DFT results

HfSn2SiO8 in Cmm2, -2.25% uniaxial strain along [010], other dimensions held; HSE06@PBE; computed energy band gap 3.9 eV
PtTaRu2 in Fm-3m, lattice parameters set to TiTaRu2 values; SCAN; computed energy band gap 0.0 eV
Ga3NPAs in P3m1, -2.4% biaxial strain in the (11-20) plane; DFT-PBEsol; computed energy band gap 0.0 eV
tungstenite (WS2) in P63/mmc, uniaxial strain ∥ [11-20]: -2.25%; HSE06@PBE; computed energy band gap 1.5 eV [lab value: unstrained WS2 (P63/mmc): band gap 1.35 eV (indirect, bulk)]
PbSnSeTe in P4/mmm, -1% isotropic strain within the (001) plane; DFT-PBEsol; computed energy band gap 0.0 eV
ScInAl2N4 in Pm; SCAN; computed energy band gap 2.5 eV
W4Se7Te in P3m1, +2% biaxial strain in the (0001) plane; DFT-PBE; computed energy band gap 0.5 eV
FeAgSi2 in Pmn21, 6 GPa; DFT-PBE; computed energy band gap 0.0 eV
KSrCO3F in P-6m2; DFT-PBEsol; computed energy band gap 4.2 eV [lab value: optical gap 6.36 eV (single crystal, UV transmission cut-off wavelength)]
Ta3AlC2 MAX phase, uniaxial strain ∥ [0001]: +2%; DFT-r2SCAN; computed energy band gap 0.0 eV
Mg3Au in P63/mmc; optB88-vdW; computed energy band gap 0.0 eV
hexagonal perovskite CsMgCl3, uniaxial strain ∥ [0001]: -0.75%; HSE03; computed energy band gap 6.2 eV [lab value: unstrained CsMgCl3 (P63/mmc): band gap 8.5 eV]